In experiments on unstrained CuS (P63/mmc), the volume is 17.01 Å³/atom (diffraction). Within PET-MAD-S 1.6 (machine-learned potential), CuS in P42/mmc (+3% biaxial strain in the (001) plane) is found to have a volume of 18.4 A^3/atom.
NaBaZrBiO6 in P4/nmm (-1% uniaxial strain along [110]) was studied in r2SCAN (remark: doubtful), where its m$_{h}$* (harmonic average over directions) equals 1.433 m₀.
Experiment gives unstrained SiO2 (phase not stated) a band gap of 9.0 eV (300 K). high cristobalite (SiO$_{2}$) (uniaxially strained by +3.6% along [001]) was studied in GW (G0W0 from PBE), where its calculated VBM–CBM gap equals 8.43 eV.
Pt4S3Se5 in P3m1 (-2.4% biaxial strain in the (0001) plane) was studied in r2SCAN+D3(BJ), where its calculated VBM–CBM gap equals 0.59 eV.
Within PBEsol, HgCd$_{3}$S$_{2}$Se$_{2}$ in Pmm2 (+0.75% equibiaxial strain in (100)) is found to have a longest Hg bond length in the first coordination shell of 2.655 Å and a (100) out-of-plane strain of -0.761 %.
MnCuSb in I$\bar{4}$m2 (uniaxially strained by +1% along [001]) was studied in PBE, where its magnetization M equals 0.00 Bohr magnetons per atom.
Within mBJ, Na2CO3 in C2/m (+2% uniaxial strain along [001]) is found to have a calculated lowest direct bandgap of 7.577 eV.
Within PBE, ordered Sc$_{0.5}$In$_{0.5}$N in P4/mmm (uniaxially strained by +3% along [001]) is found to have a softest optical mode frequency at q = 0 (negative if unstable) of 69.03 cm-1.
GaCrS$_{2}$I$_{2}$ in Pmm2 was studied in r2SCAN, where its magnetization M equals 0.50 Bohr magnetons per atom.
Within PBEsol, Mn$_{4}$WVZr$_{2}$ in R$\bar{3}$m is found to have a density of states within about 0.2 eV of the Fermi energy of 0.627 states/eV per atom.
SbI3 in P63 (-2.4% uniaxial strain along [11-20]) was studied in rev-vdW-DF2, where its conduction-band effective mass equals 0.43 m₀.
Within PBE, PdPtSi in F$\bar{4}$3m is found to have a lattice parameter a of 5.733 Å, a crystal density of 11.62 g/cm^3 and a mean nearest-neighbor separation of 2.482 Å.
Within LDA, ordered Ga$_{0.5}$Sc$_{0.5}$N in P4/mmm is found to have a softest optical mode frequency at q = 0 (negative if unstable) of 109.6 cm-1.
Within PBE, MgCuP in P-62m is found to have a density of states within about 0.2 eV of the Fermi energy of 0.032 states/eV per atom, a Voigt–Reuss–Hill shear modulus of 46.95 GPa, a Young's modulus (Voigt–Reuss–Hill average) of 120.8 GPa, a C$_{11}$ of 170.8 GPa, a C$_{12}$ of 60.76 GPa and a C$_{13}$ of 51.49 GPa.
Within PBEsol, ZrHf$_{2}$Cr$_{3}$N$_{6}$ in Amm2 (at p = 8 GPa) is found to have a longest Zr bond length in the first coordination shell of 2.296 Å and a relative change in volume ΔV/V$_{0}$ of -2.872 %.
ZnIn2Se4 in Fd-3m was studied in PBE (remark: doubtful: it includes the strain energy of another functional's geometry), where its total energy with respect to the Aem2 structure equals 51.7 meV per atom.